compound	symmetry	system	method	remark	theoretical energy band gap [eV]	measured
GaCl2	Pnna, No. 52	under biaxial strain of +3% in the (001) plane, other dimensions fixed	HSE06@PBE	-	4.8	-
B4 ZnO	-	[1-100]–[0001] shear strain: +5.4%	PBE0@PBE	-	3.1	unstrained ZnO (P63mc): band gap = 3.2 eV (bulk)
defect chalcopyrite HgGa2Se4	-	+0.75% strain applied along the [001] axis	HSE06@PBE	-	1.8	unstrained HgGa2Se4 (defect chalcopyrite, I-4): band gap = 1.95 eV (298 K)
8H-ZnS	P63mc, No. 186	-	DFT (r2SCAN)	-	2.7	band gap = 3.83 eV (8H)
ScAuAl	F-43m, No. 216	-	DFT (r2SCAN)	-	0.0	-
NaBiS2	P4/mmm, No. 123	-	revPBE	-	0.0	NaBiS2 (alloy, Fm-3m): band gap = 1.4 eV (nanostructure, optical absorption)
cubic HfO2	Fm-3m	-	GW (G0W0 from LDA)	-	5.7	HfO2 (phase not stated): band gap = 5.8 eV (approximate)
CdHgSe2	P3m1, No. 156	-1.5% strain applied along the [1-100] axis	RPBE	-	0.0	-
MgCdZn2S4	Pm, No. 6	-	PBE0@PBE	-	3.9	-
rhombohedral CrBr3	-	-1.5% [1-100] uniaxial strain, lateral dimensions fixed	WC	-	1.3	unstrained CrBr3 (R-3): optical gap = 1.68 eV (4.2 K, optical absorption)
PbSrRu2O6	Imm2, No. 44	in the BaSrRu2O6 lattice	DFT (r2SCAN)	-	0.0	-
rutile-type RhO2	-	-	DFT (r2SCAN)	-	0.0	-
Sr2CaF6	Immm, No. 71	under biaxial strain of +3.6% in the (001) plane, other dimensions fixed	r2SCAN0	-	9.9	-
corundum-type Ga2O3	-	(0001)-plane biaxial strain: -3%	DFT (r2SCAN)	-	3.8	unstrained Ga2O3 (α, corundum, R-3c): band gap = 5.1 eV
diamond (C)	-	-	DFT (LDA)	-	4.1	band gap = 5.47 eV (diamond II)
Zn4GeSiO8	I-4, No. 82	+1.5% strain applied along the [001] axis	DFT-PBEsol	-	2.3	-
Ca2NH	P-3m1	-2% uniaxial strain along [0001]	PBE0	-	3.2	-
ZnTe	P6422, No. 181	-	DFT-PBEsol	-	0.4	ZnTe (phase not stated): band gap = 2.37 eV (80 K, direct)
AgMg2GaSe4	Pmn21, No. 31	(010)-plane biaxial strain: +3.6%	HSE06@PBE	-	2.2	-
Cd4HgTe5	Imm2, No. 44	+1.5% [100] uniaxial strain, lateral dimensions fixed	HSE06@PBE	-	0.9	unstrained Cd4HgTe5 (alloy, F-43m): band gap = 1.05 eV (300 K, optical transmission)
linnaeite (Co3S4)	-	-	LAK	-	0.0	-
SnBi	I-4m2	-	DFT-PBEsol	-	0.0	-
ScGe2SbSe5	P3m1, No. 156	under biaxial strain of -2.25% in the (0001) plane, other dimensions fixed	r2SCANh	-	0.8	-
IrCu	P-6m2, No. 187	-	DFT (r2SCAN)	-	0.0	-
NbMo3S6Se2	P3m1	-	DFT-PBE	-	0.0	-
Rb3BiSbCl9	P3m1, No. 156	in the Cs3BiSbCl9 lattice	RPBE	-	2.8	-
LuScSi2O7	C2	+3.6% shear strain between [010] and [001]	HSEsol	-	6.6	-
ZrTeO4	Cmmm, No. 65	-	GW (G0W0 from PBE)	-	1.8	-
MgGe2O5	Cmcm, No. 63	pressure: 5 GPa	mBJ	-	4.6	-
CoCu4	R-3m, No. 166	-	AM05	-	0.0	-
GeBi2Sb2Te7	P3m1, No. 156	-	HSE06@PBE	doubtful: the step to a band edge, which was taken from another method's bands, may not hold here	0.5	-
Mg4Cd3O7	R-3m, No. 166	-	DFT (r2SCAN)	-	1.2	-